Crystal, Space group, System, Theory, Remark, Result, lab value
strontium hafnium sulfide SrHfS₃, P3m1, -, WC, -, calculated bandgap energy 1.26 eV, -
beta-GeTe, -, -, WC, -, volume per atom 25.7 Å³ per atom, volume = 27.27 Å³/atom (diffraction)
niobium tantalum oxide Nb₃TaO₈, Cmmm, -, PET-OMat-S (machine-learned potential), without LO-TO splitting, ω_max(Γ) 702 1/cm, -
chalcopyrite-type LiN₂P, -, -0.5% biaxial strain in the (001) plane, GGA-PBE, -, frequency of the lowest Γ-point optical mode (negative values denote imaginary frequencies) 317.6 1/cm, -
cadmium cobalt silicide Cd₂Co₁₂Si₇, P6̄, -, GGA-PBE, -, unit-cell edge length a 9.080 Å; c 3.611 Å, -
indium gallium antimonide InGaSb₂, P3m1, -, LDA, -, formation energy per atom -0.10 eV/atom, -
cubic O₃SrZr, -, -, GW (G0W0 from LDA), -, calculated bandgap energy 5.17 eV, -
LiCl, P63mc, "-2.4% biaxial strain in the (0001) plane, other dimensions held", GGA-PBEsol, -, mean nearest-neighbor separation 2.315 Å; shortest Li–X distance (X in the first shell) 2.315 Å; distance from lithium to the furthest atom in its first coordination sphere 2.326 Å, -
4H-Ge, -, -1.2% biaxial strain in the (0001) plane, GFN1-xTB (tight binding), -, ΔE vs. the undeformed cell 3.184 meV per atom; average of the two in-plane principal stresses (tension taken as positive) -1.768 GPa, -
intermetallic Y₂RhZn, P4/mmm, -3% biaxial strain in the (001) plane, MACE-MPA-0 (machine-learned potential), -, volume per atom 21.1 Å³ per atom, -
zinc-blende GaN, -, at 4 GPa, GGA-PBE, -, K_0 188 GPa, "GaN (wurtzite, P63mc) at ambient pressure: bulk modulus = 210 GPa (300 K, adiabatic, from the measured elastic constants)"
lithium tantalum niobium oxide Li₂TaNbO₆, R3̄, -1.5% uniaxial strain along [1-100], SevenNet-l3i5 (machine-learned potential), -, "ΔE vs. the undeformed cell 1.511 meV per atom; uniaxial stress (+ tensile, − compressive) -2.921 GPa", -